Simulation summary

When β-gallia is calculated with hybrid DFT (HSE06), the calculated band-gap energy is 4.17 eV. When Ga2O3 (C2/m) is measured, the band gap is 4.6 eV (beta, monoclinic, powder, 300 K, diffuse reflectance).

We ran r²SCAN+D4 on SbSCl in P4/nmm and found that its calculated band-gap energy is 0.09 eV.

We ran DFT (r2SCAN) on antimony(III) oxychloride in Pnma and found that its calculated band-gap energy is 3.12 eV.

We ran hybrid DFT (HSE06) on F₂KN₃P₂ in P31m and found that its calculated band-gap energy is 6.66 eV.

When In₄Ti₃ in P4/mbm is calculated with DFT-PBEsol, the calculated band-gap energy is 0.00 eV.

We ran hybrid DFT (HSE06) on ReO3-type tungstic oxide and found that its calculated band-gap energy is 1.71 eV. In the lab, WO3 (P21/c) shows a band gap of 2.7 eV (n-type).

We ran hybrid DFT (HSE06) on LiMoSe₂ in P1̄ and found that its calculated band-gap energy is 1.30 eV.

When barium carbonate in R3m is calculated with hybrid DFT (HSE06), the calculated band-gap energy is 6.42 eV.

When Br₂HK₃ in P3̄m1 is calculated with hybrid DFT (HSE06), the calculated band-gap energy is 4.60 eV.

When tin(II) monofluorophosphate in P3̄ is calculated with r²SCAN+rVV10, the calculated band-gap energy is 3.16 eV.

When CuGeSr in P6₃/mmc is calculated with r²SCAN+rVV10, the calculated band-gap energy is 0.00 eV.

When half-Heusler lithium zinc arsenide is calculated with hybrid DFT (HSE06), the calculated band-gap energy is 1.60 eV. When LiZnAs (F-43m) is measured, the band gap is 1.51 eV (300 K, optical absorption edge).

We ran hybrid DFT (HSE06) on AsRhS in P2₁3 and found that its calculated band-gap energy is 1.92 eV. Experimentally, AsRhS (phase not stated) has a band gap of 1.2 eV.

When AsBMgO₄ in Pnma is calculated with hybrid DFT (HSE06), the calculated band-gap energy is 5.23 eV.

We ran hybrid DFT (HSE06) on AcBiO₂Se in I4mm and found that its calculated band-gap energy is 1.89 eV.

We ran an optimally tuned hybrid with spin-orbit coupling on F₄O₄Sr₃W in P4̄3m and found that its calculated band-gap energy is 8.46 eV.

We ran hybrid DFT (HSE06) on As₂Cd₂Na₄O in I4/mmm and found that its calculated band-gap energy is 0.70 eV.

We ran hybrid DFT (HSE06) on lithium metaphosphate in Cc and found that its calculated band-gap energy is 7.69 eV.

When Ba₂Na₂O in Ibam is calculated with hybrid DFT (HSE06), the calculated band-gap energy is 0.00 eV.

We ran r²SCANh on CuRbTe₃Ti in Pnna and found that its calculated band-gap energy is 1.39 eV.

When Br₂Pb₃Te₂ in C2/m is calculated with hybrid DFT (HSE06), the calculated band-gap energy is 1.59 eV.

When C₇Hf₂N₁₄Sr₃ in C222₁ is calculated with hybrid DFT (HSE06), the calculated band-gap energy is 4.21 eV.

When SrMnZnAs2 in P3m1 is calculated with hybrid DFT (HSE06), the calculated band-gap energy is 1.20 eV.

We ran hybrid DFT (HSE06) on Hf₂N₃Na in Cmcm and found that its calculated band-gap energy is 1.63 eV.

When Ag₂GeS₄Sr in I222 is calculated with hybrid DFT (HSE06), the calculated band-gap energy is 1.39 eV. When Ag2GeS4Sr (tetragonal Ag2BaGeS4 type, I-42m) is measured, the band gap is 1.73 eV (powder, diffuse reflectance).

We ran r²SCAN+rVV10 on AsCuLi₂ in Cmcm and found that its calculated band-gap energy is 0.00 eV.

We ran DD-RSH-CAM with spin-orbit coupling on RbYO2 in P63/mmc and found that its calculated band-gap energy is 7.03 eV.

We ran DFT (r2SCAN) on CaCuO₃ in Pm3̄m and found that its calculated band-gap energy is 0.00 eV.

We ran hybrid DFT (HSE06) on Cl₅Cs₂OV in I4mm and found that its calculated band-gap energy is 2.06 eV.

When Li2HgOBr2 in Cmc21 is calculated with G0W0 with spin-orbit coupling, the calculated band-gap energy is 4.83 eV.

We ran hybrid DFT (HSE06) on Li2MgGeO4 in Pmn21 and found that its calculated band-gap energy is 5.81 eV. Experimentally, it has a band gap of 5.47 eV (orthorhombic Pmn2_1, powder, 300 K, diffuse reflectance spectroscopy).

We ran r²SCAN+rVV10 on PdTa2S6 in C2/m and found that its calculated band-gap energy is 0.00 eV. Experiment gives PdTa2S6 (C2/m) a band gap of 0.82 eV (nanostructure, 3 layers).